strontium iron tin oxide Sr<sub>3</sub>FeSn<sub>2</sub>O<sub>9</sub> (P-3m1) by MACE-MPA-0 (machine-learned potential) → average volume per atom 13 Å3/atom
In<sub>2</sub>TeS, substitutional F on the S site in a sheet, 1 out of 9 by PBEsol (remark: doubtful) → total magnetization of the cell 0.500 μB, maximum atom-resolved spin moment 0.023 μB
cesium rubidium palladium sulfide CsRbPdS<sub>2</sub> (Imm2), neutral Li interstitial, 35-atom simulation cell, with respect to the elemental phases by PBEsol → defect formation energy 0.5 eV
PdAu<sub>8</sub> intermetallic (I4/mmm), (110) surface, 12.2-Å-thick slab by EAM (force field) → surface energy per unit area 1.0 J/m^2
SnLaBiPbO<sub>6</sub> (R3) by MACE-MPA-0+D3(BJ) (machine-learned potential) → polycrystalline shear modulus in the Voigt-Reuss-Hill approximation 25.15 GPa, modulus of elasticity (Hill average) 68.40 GPa, C<sub>11</sub> 141.2 GPa, C<sub>12</sub> 85.99 GPa, C<sub>13</sub> 71.51 GPa, C<sub>33</sub> 72.70 GPa
barium strontium molybdenum nitride BaSr<sub>2</sub>MoN<sub>4</sub> (Pmn2<sub>1</sub>), substitutional O on the N site (site 1 of 3), 1 out of 16 by r²SCAN → cell length a 8.125 angstrom, b 6.794 angstrom, unit-cell parameter c 5.866 angstrom, mean dopant–nearest-neighbour distance 2.062 angstrom, relative change in volume per atom -0.050 %
tantalum niobium titanium carbide TaNb<sub>4</sub>TiC<sub>3</sub> (Cm), neutral Nb-site vacancy (site 2 of 4), 36-atom simulation cell, with respect to the elemental phases by r²SCAN → defect formation energy 5.0 eV
Ba3CaAu2O4Cl2 (Pm) by HSE06 → polycrystalline shear modulus in the Voigt-Reuss-Hill approximation 15.79 GPa, modulus of elasticity (Hill average) 42.46 GPa, excess enthalpy over a mechanical mixture of R-3m Ba<sub>2</sub>AuO<sub>2</sub>Cl and R-3m Ca<sub>2</sub>AuO<sub>2</sub>Cl 27.31 meV per atom, Poisson's ratio (Voigt–Reuss–Hill average) 0.344, polycrystalline longitudinal elastic wave velocity v<sub>l</sub> 3.448 km s⁻¹, polycrystalline shear wave velocity 1.680 km s⁻¹
LaPdCuGa intermetallic (R3m), (11-20) surface, 8.7-Å-thick slab by WC (remark: doubtful: it includes the strain energy of another functional's geometry) → surface energy per unit area 1.2 J/m^2
Sr2AuZn5 (P21/m), Pd substituting for Au, 1 in 4 by r²SCAN → substitutional energy 0.3 eV
iron nickel boride Fe<sub>3</sub>Ni<sub>20</sub>B<sub>6</sub> (Fm-3m), neutral B on the Ni site (12-fold site), 29-atom simulation cell, with respect to the elemental phases by PBEsol → defect formation energy 1.3 eV
potassium lanthanum sulfide KLaS<sub>2</sub> (R-3m), (11-20) surface, 4.2-Å-thick slab by r²SCAN → conduction band minimum below the vacuum level 1.5 eV
tin zinc telluride SnZnTe<sub>2</sub> (P6<sub>3</sub>mc), free-standing 2D crystal, layer count 1 by TM (remark: doubtful) → ionization potential (IP) 5.7 eV
barium titanium ruthenium oxide Ba<sub>2</sub>TiRuO<sub>6</sub> (P4/mmm), neutral Ti on the Ba site, simulation box of 30 atoms by r²SCAN → mean outward relaxation of the nearest neighbours around the defect -0.100 angstrom, maximum host-atom displacement 0.317 angstrom
φ-AgIn<sub>2</sub>, substitutional Nb on the In site, 1 out of 16 by r²SCAN+SOC → mean density of states in a window of roughly ±0.4 eV centred on E<sub>F</sub> 0.449 states/eV per atom
alpha-PbO2-type SnO2 (Pbcn), Y substituting for Sn, 1 in 8 by HSE06 → calculated largest energy gap near the Fermi level 2.485 eV, calculated HOMO-LUMO energy gap ΔE<sub>HL</sub> 0.295 eV, total magnetization of the cell 1 μB, maximum atom-resolved spin moment 0.376 μB; vs experimental value: SnO2 (Pbcn): band gap 3.74 eV (film, optical transmission)
Zr<sub>3</sub>PdHg<sub>4</sub> intermetallic (I4/mmm) by r²SCAN → bulk modulus 111 GPa
magnesium ruthenium cobalt silicide MgRuCoSi (F-43m), neutral Si on the Mg site, 32-atom simulation cell, with respect to the elemental phases by PBEsol → defect formation energy -2.3 eV
Pt3NiCuAl7 (Amm2), neutral Ni-on-Pt antisite (next to 7 Al and 1 Ni), 24-atom cell by HSE06 → mean density of states in a window of roughly ±0.4 eV centred on E<sub>F</sub> 0.291 states/eV per atom
Cd<sub>5</sub>S<sub>3</sub>Se<sub>2</sub> (Imm2), (100) surface, 8.4-Å-thick slab by r²SCAN → conduction band minimum below the vacuum level 4.2 eV
V<sub>8</sub>W intermetallic (I4/mmm), (101) surface, 11.3-Å-thick slab by r²SCAN+D3(BJ) → surface energy per unit area 3.4 J/m^2
InGa6P7 (R3m), Al substituting for Ga (site 1 of 6), 1 in 18 by HSE06 → calculated largest energy gap near the Fermi level 2.000 eV, calculated HOMO-LUMO energy gap ΔE<sub>HL</sub> 2.000 eV
magnesium indium nitride Mg<sub>4</sub>In<sub>2</sub>N (I4<sub>1</sub>/amd) by r²SCAN → mean density of states in a window of roughly ±0.4 eV centred on E<sub>F</sub> 0.157 states/eV per atom
AuCu<sub>5</sub>Sn<sub>6</sub> intermetallic (P-31m) by r²SCAN → cell length a 7.235 angstrom, unit-cell parameter c 5.122 angstrom, density ρ 8.774 g/cm3, average nearest-neighbor distance 2.621 angstrom, shortest nearest-neighbor distance 2.561 angstrom